Simulation summary

monoclinic Rb2KCu3Cl6 in C2/m, #12 was studied in HISS (remark: doubtful: it includes the strain energy of another functional's geometry), where its KCuCl<sub>2</sub>–RbCuCl<sub>2</sub> mixing energy (R-3m endmembers as reference) equals 0.379 meV per atom.
A15 Mo3Ga in Pm-3n was studied in PBEsol, where its formation energy from the elements equals -0.2 eV atom⁻¹. As measured, Mo3Ga (Pm-3n) has a formation enthalpy of -66.4 kJ/mol (powder, high-temperature direct synthesis calorimetry).
Within SevenNet-l3i5 (machine-learned potential), Al<sub>2</sub>Co<sub>2</sub>SiGe in Imma, #74 is found to have a formation energy from the elements of -0.4 eV atom⁻¹.
hexagonal lanthanum oxide in P-3m1, #164 (uniaxially strained by +0.75% along [1-100]) was studied in mBEEF, where its strain energy equals 0.085 meV per atom and its axial stress under uniaxial loading (tensile positive) equals 0.305 GPa.
Within PBEsol, Ca<sub>4</sub>PCl<sub>5</sub> in C2/m, #12 is found to have a bulk elastic modulus of 23 GPa.
Within r2SCAN, In<sub>4</sub>Al<sub>2</sub>As<sub>3</sub>Bi<sub>3</sub> in P3m1, #156 is found to have an average volume per atom of 31 Å^3/atom.
monoclinic Cu2SiS3 in Cc (+5.4% shear strain between [010] and [100]) was studied in ωB97X, where its calculated lowest direct band-gap energy E<sub>dir</sub> equals 7.460 eV. Experiment gives unstrained Cu2SiS3 (Cc) a band gap of 2.56 eV (powder).
Within PBEsol, ScZrY<sub>2</sub>P<sub>2</sub> in Immm, #71 is found to have a formation energy from the elements of -1.1 eV atom⁻¹.